| Formula | Symmetry | System | Functional | Result | experiment |
|---|---|---|---|---|---|
| alpha-zinc diphosphide | - | +1% biaxial strain in the (001) plane | DFT-r2SCAN | length of lattice vector a 5.110 Å; c-axis length 18.30 Å; ρ 3.540 g/cm^3; ⟨dNN⟩ 2.237 Å; shortest P–X distance (X in the first shell) 2.178 Å; longest P–X distance (X = first-shell neighbor) 2.412 Å | unstrained ZnP2 (tetragonal, P41212): a = 5.074, c = 18.561 Å, density = 3.51 g/cm³ |
| D019 MoCo3 | P63/mmc | - | DFT-r2SCAN | length of lattice vector a 5.047 Å; c-axis length 4.113 Å; ρ 9.984 g/cm^3; ⟨dNN⟩ 2.483 Å; average distance between Co and its 12 nearest neighbours 2.519 Å | a = 5.13, c = 4.119 Å (κ, MgCd3 type) |
| 1T-hafnium(IV) sulfide | P-3m1 | +1.5% uniaxial strain along [11-20] | r2SCAN+D3(BJ) | length of lattice vector a 3.626 Å; c-axis length 5.849 Å; ρ 5.997 g/cm^3; ⟨dNN⟩ 2.530 Å; shortest S–X distance (X in the first shell) 2.530 Å; longest S–X distance (X = first-shell neighbor) 2.544 Å | unstrained HfS2 (P-3m1): a = 3.635, c = 5.856 Å; unstrained HfS2 (hexagonal, P-3m1): density = 6.03 g/cm³ (theoretical density) |
| ordered Cd0.4Zn0.6S0.6Se0.4 | Imm2 | +1% biaxial strain in the (010) plane | DFT-r2SCAN | length of lattice vector a 4.037 Å; b 3.983 Å; c-axis length 28.99 Å; ρ 4.810 g/cm^3; ⟨dNN⟩ 2.433 Å; shortest S–X distance (X in the first shell) 2.368 Å | - |
| BeZn4Se2Te3 | Cm | at 1 GPa | DFT-r2SCAN | length of lattice vector a 21.33 Å; b 4.111 Å; c-axis length 5.803 Å; ρ 5.501 g/cm^3; ⟨dNN⟩ 2.439 Å; shortest Te–X distance (X in the first shell) 2.450 Å | - |
| ordered Ga0.5Al0.5N | R3m | -1% biaxial strain in the (0001) plane | DFT-r2SCAN | length of lattice vector a 3.106 Å; c-axis length 15.43 Å; ρ 4.819 g/cm^3; ⟨dNN⟩ 1.894 Å; shortest N–X distance (X in the first shell) 1.880 Å; longest N–X distance (X = first-shell neighbor) 1.958 Å | - |
| WMo5C6 (tungsten molybdenum carbide) | P-6m2 | - | DFT-PBEsol | length of lattice vector a 2.892 Å; c-axis length 16.86 Å; ρ 10.00 g/cm^3; ⟨dNN⟩ 2.182 Å | - |
| ordered BaSn0.5Ge0.5 | Amm2 | - | DFT-r2SCAN | length of lattice vector a 4.514 Å; b 5.254 Å; c-axis length 12.34 Å; ρ 5.287 g/cm^3; ⟨dNN⟩ 3.193 Å; shortest Ge–X distance (X in the first shell) 2.824 Å | - |
| Ge3Si11 | R3m | - | DFT-HSE06 | length of lattice vector a 3.880 Å; c-axis length 66.52 Å; ρ 3.027 g/cm^3; ⟨dNN⟩ 2.364 Å; shortest Ge–X distance (X in the first shell) 2.385 Å; longest Ge–X distance (X = first-shell neighbor) 2.406 Å | - |
| beta-hafnium molybdate | C2/c | -2% biaxial strain in the (001) plane | DFT-HSE06 | length of lattice vector a 11.11 Å; b 7.854 Å; c-axis length 7.461 Å; ρ 5.928 g/cm^3; ⟨dNN⟩ 1.812 Å; shortest Hf–X distance (X in the first shell) 2.084 Å | HfMo2O8 (C2/c): a = 11.414, b = 7.91, c = 7.439 Å (powder X-ray diffraction, on the paper's own axes) |
| ordered InP0.4As0.4Sb0.2 | Cm | - | DFT-r2SCAN | length of lattice vector a 14.35 Å; b 4.326 Å; c-axis length 10.58 Å; ρ 5.279 g/cm^3; ⟨dNN⟩ 2.604 Å; lattice angle β of the conventional cell 119.6 deg | - |
| Ba2AuCu intermetallic | R3m | +1.2% uniaxial strain along [1-100] | DFT-r2SCAN | length of lattice vector a 4.653 Å; c-axis length 24.87 Å; ρ 5.768 g/cm^3; ⟨dNN⟩ 3.014 Å; shortest Au–X distance (X in the first shell) 2.669 Å; longest Au–X distance (X = first-shell neighbor) 2.687 Å | - |
| CsLiMgS2 (cesium lithium magnesium sulfide) | C2/m | - | DFT-HSE06 | length of lattice vector a 13.38 Å; b 4.140 Å; c-axis length 10.43 Å; ρ 3.012 g/cm^3; ⟨dNN⟩ 2.659 Å; lattice angle β of the conventional cell 119.4 deg | - |
| Cs2H2SSe | P1 | - | DFT-PBEsol | length of lattice vector a 4.891 Å; b 5.377 Å; c-axis length 7.252 Å; ρ 3.391 g/cm^3; ⟨dNN⟩ 2.012 Å; average distance from S to the nearest atom 1.359 Å | - |
| PtTe | R-3m | -1.6% biaxial strain in the (0001) plane | r2SCAN+D3(BJ) | length of lattice vector a 3.892 Å; c-axis length 20.64 Å; ρ 11.87 g/cm^3; ⟨dNN⟩ 2.586 Å; shortest Pt–X distance (X in the first shell) 2.586 Å; longest Pt–X distance (X = first-shell neighbor) 2.714 Å | unstrained PtTe (ZrCl type, R-3m): a = 3.963, c = 19.983 Å (monoclinic structure described in idealised rhombohedral symmetry, hexagonal axes) |
| Mg4Pt3AuGa2 | C2 | +2% biaxial strain in the (001) plane | DFT-r2SCAN | length of lattice vector a 9.043 Å; b 5.591 Å; c-axis length 8.178 Å; ρ 9.346 g/cm^3; ⟨dNN⟩ 2.614 Å; shortest Mg–X distance (X in the first shell) 2.785 Å | - |
| MgScGaO4 (magnesium scandium gallium oxide) | Imma | - | DFT-r2SCAN | length of lattice vector a 5.944 Å; b 6.068 Å; c-axis length 8.453 Å; ρ 4.422 g/cm^3; ⟨dNN⟩ 1.942 Å | - |
| delafossite CuGaO2 | R-3m | at 7.5 GPa | DFT-r2SCAN | length of lattice vector a 2.914 Å; c-axis length 17.05 Å; ρ 6.568 g/cm^3; ⟨dNN⟩ 1.864 Å; shortest O–X distance (X in the first shell) 1.831 Å; longest O–X distance (X = first-shell neighbor) 1.962 Å | CuGaO2 (R-3m) at ambient pressure: density = 6.034 g/cm³ (X-ray); CuGaO2 (delafossite, R-3m) at ambient pressure: a = 2.98, c = 17.1 Å |
| Y3Zn2CdIn6 intermetallic | C2/m | -1% uniaxial strain along [010] | DFT-r2SCAN | length of lattice vector a 11.08 Å; b 6.328 Å; c-axis length 7.794 Å; ρ 7.285 g/cm^3; ⟨dNN⟩ 3.149 Å; shortest Y–X distance (X in the first shell) 3.153 Å | - |
| Na2TlNbO4 (sodium thallium niobium oxide) | I-42m | - | DFT-r2SCAN | length of lattice vector a 5.885 Å; c-axis length 7.626 Å; ρ 5.122 g/cm^3; ⟨dNN⟩ 2.094 Å | - |
| NbRuIrCo intermetallic | Pmmm | +0.8% biaxial strain in the (001) plane | DFT-r2SCAN | length of lattice vector a 3.793 Å; b 3.824 Å; c-axis length 3.826 Å; ρ 13.32 g/cm^3; ⟨dNN⟩ 2.693 Å; shortest Nb–X distance (X in the first shell) 2.693 Å | - |
| PtPd2Cu | P4/mmm | - | DFT-r2SCAN | length of lattice vector a 3.856 Å; c-axis length 3.827 Å; ρ 13.76 g/cm^3; ⟨dNN⟩ 2.716 Å | - |
| PtB | P63/mmc | - | DFT-r2SCAN | length of lattice vector a 3.714 Å; c-axis length 3.684 Å; ρ 15.54 g/cm^3; ⟨dNN⟩ 2.088 Å | a = 3.358, c = 4.058 Å (hexagonal), density = 17.253 g/cm³ (X-ray) |
| ordered Sn0.25Si0.75 | Imm2 | +0.8% uniaxial strain along [001] | DFT-HSE06 | length of lattice vector a 4.018 Å; b 13.24 Å; c-axis length 7.040 Å; ρ 3.599 g/cm^3; ⟨dNN⟩ 2.420 Å; shortest Si–X distance (X in the first shell) 2.373 Å | - |
| NaRb2TlF6 (sodium rubidium thallium fluoride) | R-3 | -1.5% biaxial strain in the (0001) plane | DFT-r2SCAN | length of lattice vector a 6.136 Å; c-axis length 15.41 Å; ρ 5.079 g/cm^3; ⟨dNN⟩ 2.329 Å; shortest Na–X distance (X in the first shell) 2.221 Å; longest Na–X distance (X = first-shell neighbor) 2.221 Å | - |
| FeCo2Pd intermetallic | P4mm | - | DFT-PBEsol | length of lattice vector a 2.594 Å; c-axis length 7.022 Å; ρ 9.847 g/cm^3; ⟨dNN⟩ 2.467 Å | - |
| silver mercuric iodide (Ag2HgI4) | P-42m | - | DFT-PBEsol | length of lattice vector a 6.347 Å; c-axis length 6.284 Å; ρ 6.060 g/cm^3; ⟨dNN⟩ 2.792 Å | a = 6.34, c = 6.34 Å (diffraction); Ag2HgI4 (α (tetragonal)): density = 6.02 g/cm³ |
| Li2TaNbO6 | Amm2 | -0.5% biaxial strain in the (001) plane | DFT-r2SCAN | length of lattice vector a 5.617 Å; b 6.529 Å; c-axis length 7.590 Å; ρ 4.578 g/cm^3; ⟨dNN⟩ 1.895 Å; shortest Ta–X distance (X in the first shell) 1.785 Å | - |
| ordered Mg0.5Cd0.25Zn0.25O | R3m | - | DFT-PBEsol | length of lattice vector a 3.065 Å; c-axis length 30.51 Å; ρ 5.827 g/cm^3; ⟨dNN⟩ 2.149 Å; shortest O–X distance (X in the first shell) 2.110 Å; longest O–X distance (X = first-shell neighbor) 2.327 Å | - |
| LaSnO | P4/nmm | - | DFT-r2SCAN | length of lattice vector a 4.091 Å; c-axis length 8.411 Å; ρ 6.456 g/cm^3; ⟨dNN⟩ 2.626 Å; average distance between Sn and its 4 nearest neighbours 3.128 Å | - |
| AuSiAs | R3m | -3% uniaxial strain along [11-20] | DFT-r2SCAN | length of lattice vector a 3.636 Å; c-axis length 17.73 Å; ρ 7.497 g/cm^3; ⟨dNN⟩ 2.326 Å; shortest Au–X distance (X in the first shell) 2.314 Å; longest Au–X distance (X = first-shell neighbor) 2.489 Å | - |
| YPd2Al3 | P6/mmm | - | DFT-r2SCAN | length of lattice vector a 5.361 Å; c-axis length 4.205 Å; ρ 6.072 g/cm^3; ⟨dNN⟩ 2.691 Å; shortest Al–X distance (X in the first shell) 2.611 Å; longest Al–X distance (X = first-shell neighbor) 2.681 Å | - |